r²SCAN+rVV10 predicts that NaTe (Pbcn) has an incompressibility of 25 GPa.
DFT (r2SCAN) gives MnCoB (No. 69) an incompressibility of 201 GPa.
Measurements on LaCuSe2 (P21/c) find a volume of 23.06 Å³/atom (diffraction). r²SCAN+rVV10 gives LaCuSe2 (P21/c) an average volume per atom of 23 Å³/atom.
DFT (r2SCAN) predicts that the (10-10) surface of Ca2OsAl3 (P63/mmc) has an E_vac − EF of 2.8 eV.
DFT (r2SCAN) predicts that Ni₈Si (No. 139) has an average formation energy E_f for a vacancy set of 1.36 eV.
DFT (r2SCAN) predicts that a (101̄2)-oriented surface of Hf₂Mn₃Ir (No. 194) has a surface energy per unit area of 2.2 J/m2.
DFT (r2SCAN) gives Sc3Al (P63/mmc) an incompressibility of 69 GPa.
DFT (r2SCAN) gives Ni₂₀Si₁₂O (No. 162) (NM calculation) an average volume per atom of 11 Å³/atom.
r²SCAN+U gives SrMg₇Ni₁₆O₃₂ (No. 121) a density of 4.95 g cm⁻³ and an energy relative to competing phases of 66 meV atom⁻¹.
hybrid DFT (HSE06) gives MnGe2O6 (P42/mnm) (remark: the magnetic order is undecided) a magnetization M of 0.0 μB per atom.
When CsBO2 (R-3c) is measured, the formation enthalpy is -972 kJ/mol, or -2.519 eV/atom (298 K). DFT (r2SCAN) predicts that CsBO₂ (No. 167) has a formation energy of -2.4 eV/atom.
DFT (r2SCAN) predicts that a (111)-oriented surface of TiGe₂ (No. 63) has an E_vac − EF of 4.4 eV.
DFT (r2SCAN) predicts that a (101̄2)-oriented surface of PrPdSb (No. 194) has an E_vac − EF of 3.4 eV.
r²SCAN+rVV10 predicts that Y₄Ga₂N (No. 139) has an incompressibility of 79 GPa.
r²SCAN+rVV10 predicts that AcSeBr (P21/c) has a formation energy of -2.4 eV/atom.
DFT (r2SCAN) predicts that Nd2Ir (Pnma) has a shear modulus μ of 21 GPa and an elastic modulus of 58 GPa.